Simulation summary

silver indium selenide (space group R3m), (112̄0) slab, t_film = 6.5 Å by HSE03 -> calculated minimum direct band gap 1.368 eV; vs measured: bulk AgInSe2 (I-42d): band gap = 1.19 eV (optical transmission edge)
ordered Mg₀.₈Zn₀.₂Se (space group I4̄m2), (100) slab, t_film = 8.3 Å by DFT-HSE06 -> calculated minimum direct band gap 3.508 eV
chalcopyrite GaAs₀.₅Sb₀.₅, (110) slab, t_film = 8.4 Å by GW (G0W0@r²SCAN) -> calculated minimum direct band gap 2.081 eV; vs measured: bulk GaAs0.5Sb0.5 (alloy, F-43m): band gap = 0.81 eV
ordered Rb₀.₅Li₀.₅Cl (space group P4/nmm) by DFT-PBEsol -> calculated minimum direct band gap 5.167 eV
RhTaO4 (space group P2/c), (001) surface, 7.7 Å film by DFT-HSE06 -> calculated minimum direct band gap 2.198 eV
ordered HfS₁.₅Te₀.₅ (space group C2/m), two-dimensional crystal, 3 ML by DFT-r2SCAN -> calculated minimum direct band gap 0.329 eV
BeCdHgS₃ (space group P3m1), (112̄0) slab, t_film = 5.8 Å by DFT-PBEsol -> calculated minimum direct band gap 1.834 eV
bismuth niobate (space group C2/c) by r²SCAN+D3(BJ)-ATM -> calculated minimum direct band gap 3.012 eV; vs measured: BiNbO4 (P-1): optical gap = 3.36 eV (at an unstated temperature, by diffuse reflectance, on a polycrystal)
BaYAgSe3 (space group Cmcm), (110) surface, 12.1 Å film by DFT-HSE06 -> calculated minimum direct band gap 2.533 eV
RhPCl₂ (space group P3m1), two-dimensional crystal, layer number N = 1 by vdW-DF2 -> calculated minimum direct band gap 1.925 eV
ordered Mg₀.₄Zn₀.₆Te (space group I4̄m2), (100) slab, t_film = 8.8 Å by DFT-HSE06 -> calculated minimum direct band gap 2.817 eV
TlPbBr₃ (space group Cmcm) by r²SCAN+rVV10 -> calculated minimum direct band gap 2.951 eV
ordered Si₀.₅Ge₀.₂₅Sn₀.₂₅ (space group Ama2), (100) slab, H-terminated 8.0 Å slab by HLE17 -> calculated minimum direct band gap 1.667 eV
Rb2AgNbS4 (space group Fddd), (010) surface, 16.9 Å film by HISS+SOC -> calculated minimum direct band gap 2.935 eV
InScO₃ (space group R3m) by DFT-HSE06 -> calculated minimum direct band gap 3.782 eV
Na₂PdH₆ (space group Fm3̄m), (111) slab, t_film = 4.2 Å by DFT-HSE06 -> calculated minimum direct band gap 4.946 eV
K₅HBr₄ (space group I4/mmm), (100) slab, t_film = 9.2 Å by DFT-PBEsol -> calculated minimum direct band gap 3.137 eV
Na2CdSTe (space group P3m1), (11-20) surface, 6.8 Å film by DFT-PBEsol -> calculated minimum direct band gap 1.692 eV
VMoTaO₆ (space group P4̄2₁m), (001) slab, t_film = 17.1 Å by DFT-HSE06 (remark: doubtful) -> calculated minimum direct band gap 0.278 eV
NaO₂Cl (space group C2/c), (110) slab, t_film = 12.9 Å by r²SCAN+rVV10 -> calculated minimum direct band gap 2.905 eV
ordered K₂.₅Li₀.₅Sb (space group R3̄m) by DFT-HSE06 -> calculated minimum direct band gap 1.235 eV
ordered AlAs₀.₂₅Sb₀.₇₅ (space group P3m1) by DFT-PBEsol -> calculated minimum direct band gap 0.274 eV
ordered Ga₀.₄Al₀.₆As (space group Cm), (010) slab, t_film = 6.0 Å by HSE03 -> calculated minimum direct band gap 1.148 eV
ordered Mg₀.₅Cd₀.₅S₀.₇₅Se₀.₂₅ (space group Cm), (010) slab, t_film = 6.2 Å by DFT-HSE06 -> calculated minimum direct band gap 3.320 eV